Computed values

According to Stillinger-Weber (force field), Hg6S3Se2Te (P-4m2) has a lowest optical phonon at the zone centre (negative if imaginary) of 30.49 cm⁻¹.
At the WC level, BeAg2GeS4 (I-4, no. 82) shows a calculated smallest direct gap of 1.385 eV.
At the r²SCAN+D3(BJ) level, AuF2 (Cmce) (+2% uniaxial strain along [001]) shows a density of states within about 0.2 eV of the Fermi level of 0.445 states/eV per atom, an energy relative to the unstrained cell of 0.361 meV/atom and a uniaxial stress, positive in tension of 0.398 GPa.
At the DFT (PBEsol) level, MgSiO3 (Ibam, no. 72) shows a transverse speed of sound in a polycrystal of 3.699 km/s and an elastic Debye temperature of 514.7 K. Experiment gives MgSiO3 (Pbca) a Debye temperature of 732 K (single crystal, from elastic constants, mean sound speed from measured single-crystal elastic constants). Experiment gives MgSiO3 (Pnma) a transverse speed of sound of 6.56 km/s (isotropic average of Brillouin elastic constants).